Computed values

We ran r²SCAN on PbGe (F4̄3m) (at 4 GPa) and found that its volume per atom is 29.5 Å3/atom. We ran LAK on monoclinic AlNbO₄ (-2.4% uniaxial strain along [100]) and found that its volume per atom is 11.8 Å3/atom. When Eu₂SeTe (P4/mmm) is calculated with PET-OMat-S (machine-learned potential), the volume per atom is 32.2 Å3/atom. We ran PBE+D3(BJ) on Sn2SSe3 (P3m1) (at 6 GPa) and found that its volume per atom is 21.9 Å3/atom. We ran MACE-MPA-0 (machine-learned potential) on Ga₂BP₃ (Imm2) (-3% biaxial strain in the (001) plane) and found that its volume per atom is 16.9 Å3/atom. We ran GGA-PBE on monoclinic GaAlO₃ and found that its volume per atom is 10.4 Å3/atom. When VSn₂S₆ (P3̄m1) (+1% biaxial strain in the (0001) plane) is calculated with PBE+D3(BJ), the volume per atom is 20.8 Å3/atom. We ran SevenNet-l3i5 (machine-learned potential) on HfZr2TaMo2 (Imm2) (-1.5% biaxial strain in the (001) plane) and found that its volume per atom is 19.4 Å3/atom. Experimentally, MnZn3 (Pm-3m) has a volume of 14.38 Å³/atom (diffraction). When MnZn3 (Pm-3m) is calculated with GGA-PBEsol (remark: not the ground state), the volume per atom is 13.0 Å3/atom. When Nb₆Fe₇ mu phase (+2% biaxial strain in the (0001) plane) is calculated with MEAM (force field), the volume per atom is 14.7 Å3/atom. Experimentally, HfO2 (P21/c) has a volume of 11.53 Å³/atom (diffraction). When monoclinic HfO2 (P21/c) is calculated with PET-OMAD-S (machine-learned potential), the volume per atom is 11.3 Å3/atom. When Ga₃AsSb₂ (I4̄m2) is calculated with DFT-LDA, the volume per atom is 25.8 Å3/atom. We ran PBE+U on SrNiGeO₄ (Pnma) and found that its volume per atom is 14.3 Å3/atom. We ran r²SCAN on HfNi2Si2 (I4/mmm) (+2% biaxial strain in the (001) plane) and found that its volume per atom is 13.6 Å3/atom. Experiment gives NiSi (Pnma) a volume of 12.10 Å³/atom (diffraction). We ran DFT-LDA on orthorhombic NiSi (Pnma) and found that its volume per atom is 11.5 Å3/atom. Experiment gives HfN (Fm-3m) a volume of 11.53 Å³/atom (diffraction). We ran revPBE on rock-salt HfN (Fm-3m) and found that its volume per atom is 11.9 Å3/atom. In the lab, GaN (P63mc) shows a volume of 11.52 Å³/atom (diffraction). When GaN (P6₃/mmc) is calculated with GGA-PBE, the volume per atom is 10.0 Å3/atom. When CdMnS₂ (Cm) is calculated with GGA-PBEsol, the volume per atom is 22.8 Å3/atom. Experimentally, unstrained VN (Fm-3m) has a volume of 8.79 Å³/atom (diffraction). We ran GFN1-xTB (tight binding) on VN (P6₃/mmc) (+1% biaxial strain in the (0001) plane) and found that its volume per atom is 7.9 Å3/atom. When Si₃GeP₄SeO (P1) is calculated with GGA-PBEsol, the volume per atom is 19.7 Å3/atom. In experiments on CuInTe2 (I-42d), the volume is 29.33 Å³/atom (diffraction). We ran PET-MAD-S 1.6 (machine-learned potential) on CuInTe₂ (P4/mmm) and found that its volume per atom is 25.4 Å3/atom. We ran r²SCAN on BeLa₂Sb₂Te (P6̄m2) and found that its volume per atom is 39.0 Å3/atom. We ran GFN1-xTB (tight binding) on ZrMo₃S₈ (Pmm2) (remark: doubtful: it relaxed to a cell whose proportions differ from the given one's by over 8%) and found that its volume per atom is 18.7 Å3/atom. When BaS (Fm-3m) is measured, the volume is 32.58 Å³/atom (diffraction). We ran PBE+SOC on rock-salt BaS and found that its volume per atom is 33.5 Å3/atom.